First-principles data

cubic Cd2LiPd (#225) (5 GPa) was studied in DFT-PBEsol, where its elastic stiffness constant C44 equals 67.24 GPa and its Hill-averaged Poisson ratio equals 0.378.
tetragonal GeO4Zn3 (#123) was studied in MACE-MPA-0 (machine-learned potential), where its elastic stiffness constant C44 equals 39.08 GPa.
Within DFT-PBE, PbOsPAs (P3m1) is found to have an elastic stiffness constant C44 of -4.89 GPa.
hexagonal PW (#187) was studied in MACE-MPA-0 (machine-learned potential), where its elastic stiffness constant C44 equals 160.1 GPa, its Hill-averaged Poisson ratio equals 0.315, its longitudinal wave velocity of the polycrystalline aggregate equals 6.272 km/s, its transverse wave speed c_T in a polycrystalline solid equals 3.258 km/s and its elastic Debye temperature θ_D equals 446.4 K. Experiment gives PW (Pnma) a Debye temperature of 472 K (single crystal, calorimetric, low-temperature specific heat).
Within r2SCAN+rVV10, Ru (Fm-3m) is found to have an elastic stiffness constant C44 of 273.1 GPa, a Hill-averaged Poisson ratio of 0.251, a longitudinal wave velocity of the polycrystalline aggregate of 7.047 km/s, a transverse wave speed c_T in a polycrystalline solid of 4.064 km/s and an elastic Debye temperature θ_D of 563.9 K. In the lab, Ru (P63/mmc) shows a longitudinal speed of sound of 6530 m/s and a Debye temperature of 555 K (compiled low-temperature limit). In the lab, Ru (hcp, P63/mmc) shows a Poisson's ratio of 0.25 and a transverse speed of sound of 3.74 km/s.
tetragonal GaNO4 (#82) was studied in SevenNet-l3i5+D3(BJ) (machine-learned potential), where its elastic stiffness constant C44 equals 26.02 GPa.
Within PET-OMAD-S+D3(BJ) (machine-learned potential), trigonal In2SSe (#164) is found to have an elastic stiffness constant C44 of 14.39 GPa.
tetragonal B2HfZr (#123) was studied in PET-MAD-S 1.6 (machine-learned potential), where its elastic stiffness constant C44 equals 81.06 GPa, its Hill-averaged Poisson ratio equals 0.250, its longitudinal wave velocity of the polycrystalline aggregate equals 5.821 km/s, its transverse wave speed c_T in a polycrystalline solid equals 3.359 km/s and its elastic Debye temperature θ_D equals 456.1 K.
Y2InGaS6 (P-6m2) was studied in MACE-MPA-0+D3(BJ) (machine-learned potential), where its elastic stiffness constant C44 equals 31.77 GPa.
trigonal C2HfN2Ta3 (#156) was studied in SevenNet-l3i5 (machine-learned potential), where its elastic stiffness constant C44 equals 70.09 GPa.
ZrGeO4 (P-421m) was studied in rigid-ion Morse (force field), where its elastic stiffness constant C44 equals 134.3 GPa, its Hill-averaged Poisson ratio equals 0.276, its longitudinal wave velocity of the polycrystalline aggregate equals 8.909 km/s, its transverse wave speed c_T in a polycrystalline solid equals 4.958 km/s and its elastic Debye temperature θ_D equals 737.9 K.
Within DFT-r2SCAN, R8 Si is found to have an elastic stiffness constant C44 of 70.35 GPa, a Hill-averaged Poisson ratio of 0.179, a Vickers hardness (empirical model) of 10.70 GPa, a longitudinal wave velocity of the polycrystalline aggregate of 8.410 km/s, a transverse wave speed c_T in a polycrystalline solid of 5.257 km/s and an elastic Debye temperature θ_D of 655.6 K. Experiment gives Si (Fd-3m) a longitudinal speed of sound of 8.95 km/s (298 K, isotropic average from elastic moduli), a transverse speed of sound of 5.5 km/s and a Debye temperature of 645 K (compiled low-temperature limit). Experiment gives Si (diamond cubic, Fd-3m) a Poisson's ratio of 0.28 (300 K, (100) orientation). Experiment gives Si (diamond, Fd-3m) a Knoop hardness of 1150 kgf/mm² (300 K).
Within MEAM (force field), rhombohedral Co3Cu4 (#166) is found to have an elastic stiffness constant C44 of 51.47 GPa.
trigonal In3P2Sb (#156) was studied in PET-OMAD-S (machine-learned potential), where its elastic stiffness constant C44 equals 22.77 GPa, its Hill-averaged Poisson ratio equals 0.303, its Vickers hardness (empirical model) equals 3.661 GPa, its longitudinal wave velocity of the polycrystalline aggregate equals 4.074 km/s, its transverse wave speed c_T in a polycrystalline solid equals 2.164 km/s and its elastic Debye temperature θ_D equals 236.4 K.
rhombohedral Al4NP3 (#160) (in the Ga4NP3 lattice) was studied in GFN1-xTB (tight binding), where its elastic stiffness constant C44 equals 28.94 GPa.
tetragonal BiILaNa (#123) was studied in PET-OMat-S (machine-learned potential), where its elastic stiffness constant C44 equals 9.36 GPa, its Hill-averaged Poisson ratio equals 0.277, its longitudinal wave velocity of the polycrystalline aggregate equals 3.025 km/s, its transverse wave speed c_T in a polycrystalline solid equals 1.679 km/s and its elastic Debye temperature θ_D equals 168.0 K.